Computed values

crystal & symmetry & theory & room-temperature resistivity [μΩ cm] & experiment \\
\hline
CTi2Zn & R-3m & r2SCAN & 35.6 & - \\
rocksalt STh & - & r2SCAN & 11.4 & resistivity 20 μΩ cm (polycrystal, 295 K, approximate value) \\
LaRu2Ge2 & I4/mmm & PBEsol & 17.6 & - \\
La2AlSi2 & Immm & PBEsol & 62.0 & - \\
Ba2PtIrN2 & P4/mmm & r2SCAN & 4.1 & - \\
Al2BaSi2 & I4/mmm & r2SCAN & 34.3 & - \\
RhZn2 & Cmcm & PBEsol & 7.0 & - \\
NiPt2Zr & P4/mmm & r2SCAN & 12.9 & - \\
AlBeIrLi & F-43m & r2SCAN & 9.5 & - \\
CaCu2Ge2 & I4/mmm & r2SCAN & 9.9 & - \\
AsNZr2 & P63/mmc & r2SCAN & 22.3 & - \\
ScAg2 & I4/mmm & r2SCAN & 9.2 & - \\